Calculations on Au₂RhLu [P4/mmm] with HSE yield a calculated band gap of 0.00 eV.
With rVV10, we obtain for Ca₂Ge₄AsP₃ [Pm] a calculated band gap of 0.00 eV.
Calculations on BiMg₂S [R3̄m] with AM05+SOC yield a calculated band gap of 0.00 eV.
Calculations on Al₆PAs₅ [P4̄m2] (at 2 GPa) with HSE yield a calculated band gap of 2.00 eV.
Calculations on PbCoNb [F4̄3m] (on the lattice of NbIrPb) with rSCAN yield a calculated band gap of 0.97 eV.
With MS2, we obtain for cesium sodium indium chloride [Fm3̄m] a calculated band gap of 3.70 eV. In experiments on Cs2NaInCl6 (Fm-3m), the optical gap is 4.9 eV (powder, UV-vis absorption).
With HSE, we obtain for KP3 [I4/mcm] (on the lattice of RbP3) a calculated band gap of 1.87 eV.
Calculations on beta-tellurium trioxide (-4.5% biaxial strain in the (11-20) plane) with PBEsol+D3(BJ) yield a calculated band gap of 1.69 eV. Experiment gives unstrained TeO3 (VF3-type rhombohedral (phase I, beta-TeO3), R-3c) a band gap of 3.25 eV (powder).
With HSE, we obtain for TiGeO4 [P2/c] (on the lattice of SnGeO4) a calculated band gap of 3.66 eV.
Calculations on CuSrSF [P4/nmm] with MS-B86bl yield a calculated band gap of 1.81 eV. When it is measured, the band gap is 3.1 eV.
With N12-SX, we obtain for AuLi₂As [Cmcm] a calculated band gap of 0.00 eV.
With SCAN, we obtain for SnGaV₄ [P4/mmm] a calculated band gap of 0.00 eV.
Calculations on PdFe₃B₂ [Fmm2] with HSE yield a calculated band gap of 0.00 eV.
With HSE, we obtain for AgBS2 [I-42d] (-3% biaxial strain in the (001) plane, other dimensions held) a calculated band gap of 2.81 eV.
With LDA+SOC, we obtain for Cu₂Hf [I4/mmm] a calculated band gap of 0.00 eV.
With HSE, we obtain for Nb3V3Ir2 [R32] a calculated band gap of 0.00 eV.
With GGA-PBEsol, we obtain for AuNi [R3̄m] a calculated band gap of 0.00 eV.
Calculations on Bi₂Mg₂Sr [P3̄m1] with HSEsol yield a calculated band gap of 1.04 eV.
Calculations on Zn4O3S [I-42m] (at 12 GPa) with HSE yield a calculated band gap of 2.54 eV.
With LDA+U+SOC, we obtain for Ni₂Sc₂Te [P6̄m2] (on the lattice of Y2Ni2Te) a calculated band gap of 0.00 eV.
Calculations on Ta₂Mg₃CaN₆ [P1] with HISS+SOC yield a calculated band gap of 4.66 eV.
Calculations on KH₂N [P2₁/m] with GW (G₀W₀@HSE06) yield a calculated band gap of 5.44 eV.
With r²SCAN, we obtain for W₂Nb₃ [R3̄m] a calculated band gap of 0.00 eV.
Calculations on Sn₄Se₂STe [Cmmm] (on the lattice of Pb4Se2STe) with LDA yield a calculated band gap of 0.00 eV.